Task: estimate the PBEsol result for GaScYLaC in #25 (2/2 superlattice).
Answer: cell volume per atom 22.0 Å³/atom

Task: estimate the r²SCAN result for GaAgCuRuSc4 in #160 (1/1 superlattice).
Answer: cell volume per atom 18.0 Å³/atom

Q: What does DD-RSH-CAM give for ordered SrSbO2Br0.5Cl0.5 in #2 (2/2 superlattice)?
A: The theoretical band gap is 5.52 eV.

Q: What does SevenNet-0 (machine-learned potential) give for Zr2Hf2C3S in #35 (2/2 superlattice)?
A: The cell volume per atom is 13.9 Å³/atom.

Q: What does PET-MAD-S 1.6+D3(BJ) (machine-learned potential) give for ordered CaCd0.5Zn0.5SeS in #25 (1/1 superlattice)?
A: The frequency of the highest optical mode at Γ in the computed cell is 291.7 cm-1.

Task: estimate the PBEsol+DMFT result for Mg2ZnTi in #123.
Answer: largest lasting magnetic moment of any d shell in the paramagnetic regime 0.928 μB, max. d-shell μ_inst 2.034 μB and ratio of the quasiparticle effective mass to the band mass 1.759

Q: What does LDA give for Zr3ScP2 in #107?
A: The density of states within about 0.4 eV of the Fermi energy is 0.603 states/eV per atom.

Task: estimate the PBEsol result for Co2WNbTa2Ti2 in #115 (1/1 superlattice).
Answer: density of states within about 0.4 eV of the Fermi energy 0.823 states/eV per atom, shear modulus (VRH average) 86.71 GPa, Young's modulus E in the Hill approximation 228.0 GPa, Poisson's ratio νH in the Hill approximation 0.315, longitudinal wave speed cL in a polycrystal 5.181 km s⁻¹ and polycrystalline shear wave velocity 2.694 km s⁻¹

Task: estimate the HSE06 result for ordered NaSrZn0.5Hg0.5Bi in #115 (1/1 superlattice).
Answer: cell volume per atom 30.6 Å³/atom

Q: What does PBEsol give for FeRuAlP in Pmm2 (1 + 1 superlattice)?
A: The average distance between Al and its 8 nearest neighbours is 2.537 Å.

Q: What does HSE06 give for Zr4TeSe in C2/m?
A: The density of states within about 0.4 eV of the Fermi energy is 0.416 states/eV per atom.

Task: estimate the PBEsol result for Al3Ni2CoPtRu in #160 (1/1 superlattice).
Answer: cell volume per atom 12.5 Å³/atom

Task: estimate the v2-sregTM result for PtV5 in #65.
Answer: density of states within about 0.4 eV of the Fermi energy 0.880 states/eV per atom

Task: estimate the LDA result for TaTiMn4B2 in Amm2 (1 + 1 superlattice).
Answer: magnetization M 0.00 Bohr magnetons per atom

Task: estimate the PET-OMat-S (machine-learned potential) result for Pd3Ni3V2 in #47 (1/1 superlattice).
Answer: cell volume per atom 13.0 Å³/atom

Q: What does r²SCAN give for In3AuPt in #13 (2/2 superlattice)?
A: The density of states within about 0.4 eV of the Fermi energy is 0.298 states/eV per atom.

Measurements on GaAs (F-43m) find a volume of 22.59 Å³/atom (diffraction).
Q: What does PBEsol give for WZ GaAs?
A: The cell volume per atom is 22.6 Å³/atom.

Q: What does r2SCAN+D3(BJ) give for ordered HfS0.5Se1.25Te0.25 in #156?
A: The density of states within about 0.4 eV of the Fermi energy is 0.171 states/eV per atom.

Task: estimate the PBEsol result for GaTi2C MAX phase.
Answer: cell volume per atom 13.3 Å³/atom

Task: estimate the r²SCAN result for RuNb3 in #63.
Answer: length of lattice vector a 6.455 Å, unit-cell edge length b 9.085 Å, unit-cell parameter c 4.560 Å, ρ 9.433 g/cm³, ⟨dNN⟩ 2.780 Å and average distance between Nb and its 8 nearest neighbours 2.791 Å

Q: What does PBEsol give for Nb2Ti2C3 in #12?
A: The E_form is -0.79 eV atom⁻¹.

Task: estimate the PBEsol result for BaCuSi2 in Cmcm.
Answer: E_form -0.33 eV atom⁻¹

Task: estimate the r²SCAN result for WTaHf2Si2 in #31 (2/2 superlattice).
Answer: average distance between Ta and its 6 nearest neighbours 2.651 Å

Q: What does M08-SO give for BiCdBaH in #129?
A: The E_onset (α = 10 μm⁻¹) is 3.612 eV, the reflectance at 589 nm is 25.77 %, the real refractive index (589 nm) is 3.062, the imaginary refractive index (589 nm) is 0.000, the real refractive index (193 nm) is 1.905 and the imaginary refractive index (193 nm) is 2.785.